{"compound": "CsCl-type LiTl", "system": "(110) surface, 7.2 Å film", "method": "MACE-MPA-0 (machine-learned potential)", "E_surf [J m-2]": 0.45}
{"compound": "Ca2MnSe3", "space_group": "#63", "system": "Ga_Mn, 1 in 6", "method": "r2SCAN", "substitution energy [eV]": 1.40}
{"compound": "Sc4RuZnGa2", "space_group": "#166", "system": "Ir_Ru, 1 in 4", "method": "PBEsol", "N(E) within ~0.4 eV of EF [states/eV per atom]": 0.481}
{"compound": "Ti2Sn", "space_group": "#62", "system": "(001) surface, 8.6 Å film", "method": "r2SCAN", "WF [eV]": 3.46}
{"compound": "Sn3PtS7Se", "space_group": "Cm", "system": "In substituting for Sn (next to 6 S), 1 in 6", "method": "PET-OMat-S (machine-learned potential)", "substitution energy [eV]": 0.48}
{"compound": "In3Al2P4As", "space_group": "#44", "system": "(010) surface, 4.1 Å film", "method": "HISS", "calculated energy band gap [eV]": 2.46}
{"compound": "Cd2Zn3Hg3S2Te6", "space_group": "C2", "method": "r2SCAN", "conduction-band effective mass [m_e]": 0.06}
{"compound": "GdTlTe2", "space_group": "#166", "system": "(11-20) surface, 8.8 Å film", "method": "HSE06", "largest local spin magnetic moment μ_spin [μB]": 6.914}
{"compound": "ordered K0.4Li0.6I", "space_group": "#12", "method": "HSE06", "calculated widest gap in the density of states around EF [eV]": 4.913, "calculated gap between the highest occupied and lowest unoccupied levels [eV]": 4.913}
{"compound": "MgNi2AsO6", "space_group": "R3", "method": "LDA", "N(E) within ~0.4 eV of EF [states/eV per atom]": 0.411, "spin polarization near EF [%]": 14.37, "largest local spin magnetic moment μ_spin [μB]": 1.167}
{"compound": "GdFe5", "space_group": "#191", "method": "PBEsol", "lattice constant a [Å]": 4.912, "lattice parameter c [Å]": 3.886, "observed": "a = 4.92, c = 4.11 Å (diffraction)"}
{"compound": "La4Sc", "space_group": "#139", "system": "(110) surface, 7.7 Å film", "method": "MACE-MPA-0 (machine-learned potential)", "E_surf [J m-2]": 0.68}